intermetallic RuNi (100) surface (space group C2/m, No. 12), 12.5 Å film
functional: DFT (LDA)
calculated energy gap: 0.00 eV

β-InSe (space group P63/mmc, No. 194), free-standing 2D crystal, 2 layers
functional: DFT (LDA)
electron affinity (EA): 4.99 eV
measured: InSe (layered, R3m): electron affinity 4.45 eV (few layers)

Ga4AlSb5 (space group R3m), (11-20) surface, 6.6 Å film
functional: r2SCAN+D3(BJ)
electron affinity (EA): 4.58 eV

InSb-I (110) surface, 9.4 Å film
functional: DFT-PBE
nearest-neighbor distance averaged over all atoms: 2.858 angstrom
film thickness measured between the outermost atomic centers: 7.665 angstrom
smallest interatomic separation: 2.846 angstrom

Al2B3N5 (space group R3m, No. 160), Si substituting for B (site 1 of 3), 1 in 12
functional: MACE-MPA-0 (machine-learned potential)
substitutional energy: 0.27 eV

2H-SiC (space group P63mc)
functional: GFN1-xTB (tight binding)
compression modulus: 203 GPa
measured: SiC (phase not stated): bulk modulus 234 GPa

vanadium manganese oxide (VMn3O8) (space group R-3m, No. 166), free-standing 2D crystal, 2 layers
functional: DFT-PBE
WF: 6.71 eV

wurtzite AlN (space group P63mc), (10-10) surface, 8.1 Å film
functional: rVV10
electron affinity (EA): 3.34 eV
measured: AlN (wurtzite, P63mc): electron affinity 1.9 eV (298 K)